DFT results

With DFT (r2SCAN), we obtain for a 2D form of Sb₆SSe₄Te₄ an electron effective mass m* of 0.13 m₀.
Calculations on Ag₂CO₃ [#194] with mBJ yield an electron effective mass m* of 0.61 m₀.
Calculations on defect chalcopyrite CdGa₂Se₄ with DFT-PBEsol yield an electron effective mass m* of 0.13 m₀. Experimentally, it has an electron mass of 0.14 m_e (single crystal, 13 K, analysis of measured exciton spectra).
Calculations on GeSiO₄ [#150] (at 3 GPa) with vdW-DF-cx yield an electron effective mass m* of 0.89 m₀.
With GLLB-SC, we obtain for H₂ZrTeO₆ [#148] (at 16 GPa) an electron effective mass m* of 1.10 m₀.
Calculations on HfZrO4 [Pc] (at 1.5 GPa) with DFT-PBE yield an electron effective mass m* of 1.55 m₀.
With DFT-PBE, we obtain for Ga₅AlP₆ [#8] ((001) biaxial strain, ε = +2%) an electron effective mass m* of 0.17 m₀.
With PBE+D3(BJ), we obtain for Ge₃SiO₈ [#148] an electron effective mass m* of 0.21 m₀.
With DFT-PBE, we obtain for LaLuO₃ [#12] (-1.5% axial strain in the [010] direction) an electron effective mass m* of 1.29 m₀.
With LAK, we obtain for Na₂MoO₄ [#227] (-0.5% axial strain in the [001] direction) (remark: doubtful) an electron effective mass m* of 4.80 m₀.
Calculations on Cs₂LiSbI₆ [#225] ((001) biaxial strain, ε = -1.5%) with DFT (r2SCAN) yield an electron effective mass m* of 0.36 m₀.
With DFT (r2SCAN), we obtain for CdHg₂Zn₂S₅ [#44] ((010) biaxial strain, ε = -1.5%) an electron effective mass m* of 0.12 m₀.
With DFT (LDA), we obtain for Pb3AsPO8 [R3m] (at 4 GPa) an electron effective mass m* of 0.58 m₀.
With DFT (r2SCAN), we obtain for AlBN₂ [#51] an electron effective mass m* of 0.46 m₀.
With PBE+D3(BJ), we obtain for WMo3S4Se4 [Cm] (+4.5% uniaxial strain along [001]) an electron effective mass m* of 0.69 m₀.
With DFT-PBEsol, we obtain for BaCaTi₂O₆ [#123] ((001) biaxial strain, ε = -0.75%) an electron effective mass m* of 0.54 m₀.